Calculations on Li4K2AsSb (Pmm2) with HISS yield a bulk modulus of 20 GPa. Calculations on CuPtHf4 (P4/mmm) with HSE06 hybrid DFT yield a density of states within about 0.2 eV of the Fermi level of 0.490 states/eV per atom, a shear modulus (Hill average) of 58.29 GPa, a Young's modulus (Hill average) of 152.8 GPa, an elastic constant C11 of 228.4 GPa, an elastic constant C12 of 83.22 GPa and an elastic constant C13 of 105.3 GPa. Calculations on Ca2AuMg (P4/mmm) with HSE06 hybrid DFT yield a volume of 26.9 Å³ per atom. With BEEF-vdW, we obtain for Pd3Zr (I4/mmm) (remark: doubtful: it includes the strain energy of another functional's geometry) an energy of formation of -0.73 eV per atom. Experiment gives Pd3Zr (P63/mmc) a formation enthalpy of -338 kJ/mol. With r²SCAN+rVV10+SOC, we obtain for Hf3ZnAl2 (P4/mmm) an energy of formation of -0.32 eV per atom. With r2SCAN meta-GGA, we obtain for RuGa2 (Fddd) (+0.75% biaxial strain in the (001) plane) a lattice constant a of 4.763 Å, a lattice constant b of 8.251 Å, a lattice constant c of 8.644 Å, a density of 9.406 g/cm³, a mean distance to the nearest neighbour of 2.554 Å and a shortest distance from Ga to its first shell of neighbours of 2.554 Å. In the lab, RuGa2 (orthorhombic TiSi2 type, Fddd) shows a = 8.19, c = 8.712 Å (ceramic, powder XRD, on the paper's own axes). With DFT (PBEsol), we obtain for Cu2RhSc (P4/mmm) a volume of 13.7 Å³ per atom. With SevenNet-0 (machine-learned potential), we obtain for NbLuMg2O6 (R3) a bulk modulus of 148 GPa.